Crystal  Space group  System  Functional  Remark  Result  measured
orthorhombic W₂Nb  Cmcm, orthorhombic  ε_biax = -2.4% in the (100) plane  PET-OMAD-S (machine-learned potential)  -  minimum optical phonon frequency ω_min at the Γ point (imaginary modes negative) 124.3 cm-1  -
hexagonal Zr₆CuSi₂  P6̄2m, hexagonal  -  DFT (r2SCAN)  -  computed bandgap 0.00 eV  -
monoclinic vanadium(V) fluoride  Cc, monoclinic  P = 1.5 GPa  r2SCAN+D3(BJ)  doubtful: two programs disagree under rVV10  volume 12.7 Å^3/atom  VF5 (Pnma) at ambient pressure: volume = 14.16 Å³/atom (diffraction)
tetragonal BaMgSb  I4/mmm, tetragonal  -  PET-OMat-S (machine-learned potential)  -  G_VRH 16.01 GPa; isotropic Young's modulus in the Voigt–Reuss–Hill (VRH) scheme 40.81 GPa; single-crystal elastic constant C11 56.22 GPa; single-crystal elastic constant C12 32.08 GPa; single-crystal elastic constant C13 10.92 GPa; single-crystal elastic constant C33 54.59 GPa  -
B19 VPt  -  under uniaxial strain of +3% in the [001] direction  hybrid DFT (HSE06)  -  computed bandgap 0.00 eV  -
tetragonal SnGeSi₄  I4̄m2, tetragonal  -  DFT-PBEsol  -  single-crystal elastic constant C33 128.2 GPa; single-crystal elastic constant C44 60.33 GPa; Poisson's ratio (Hill) 0.233; empirical-model Hv 7.591 GPa; aggregate compressional wave velocity VP 6.228 km s⁻¹; aggregate shear-wave velocity VS 3.674 km s⁻¹  -
orthorhombic Rb₂Ag₂HfS₄  C222, orthorhombic  -  DFT (r2SCAN)  -  minimum optical phonon frequency ω_min at the Γ point (imaginary modes negative) 25.18 cm-1  -
tetragonal CsMg₄As₃  P4/mmm, tetragonal  -  DFT (LDA)  -  ΔHf -0.73 eV/atom  -
triclinic NaHgBiBr₃Cl₃  P1, triclinic  -  DFT (LDA)  -  electron effective mass m* 1.44 m_0  -
rhombohedral Ag₃NbS₃Se  R3m, rhombohedral  at the lattice parameters of Ag₃VS₃Se  DFT (r2SCAN)  -  mean nearest-neighbor separation 2.418 Å; average distance from the Nb site to its 4 nearest neighbors 2.376 Å  -
trigonal Fe₃Al₂Ge  P3̄m1, trigonal  -  DFT (r2SCAN)  doubtful; without LO-TO splitting  highest-frequency Γ mode without LO–TO splitting 377 cm-1  -
monoclinic Ta₂W₂Ru  C2/m, monoclinic  -  DFT (r2SCAN)  -  volume 16.2 Å^3/atom  -
hexagonal V₆Ge₂P  P6̄2m, hexagonal  -  DFT-PBEsol  -  average DOS within approximately ±0.2 eV of the Fermi level 1.031 states/eV per atom; G_VRH 87.33 GPa; isotropic Young's modulus in the Voigt–Reuss–Hill (VRH) scheme 228.3 GPa; single-crystal elastic constant C11 326.6 GPa; single-crystal elastic constant C12 155.4 GPa; single-crystal elastic constant C13 132.6 GPa  -
GaSb3Se4Te2  R3m  -  r2SCAN+rVV10  -  a 4.041 Å; unit cell dimension c 58.20 Å; ρ_calc 6.090 g/cm^3; mean nearest-neighbor separation 2.805 Å; d_min(Se–first shell) 2.600 Å; longest center-to-vertex distance in the Se coordination polyhedron 2.795 Å  -
trigonal AuPd₂Sn  P3m1, trigonal  -  DFT-PBEsol  -  elastic-constant Debye temperature TD 144.0 K  -
Y2HfN3  C2/m  -  DFT (r2SCAN)  -  a 5.813 Å; cell parameter along the b axis 10.13 Å; unit cell dimension c 3.339 Å; ρ_calc 8.218 g/cm^3; mean nearest-neighbor separation 2.324 Å; mean nearest-neighbour (NN) distance of hafnium for a coordination number of 6 2.308 Å  -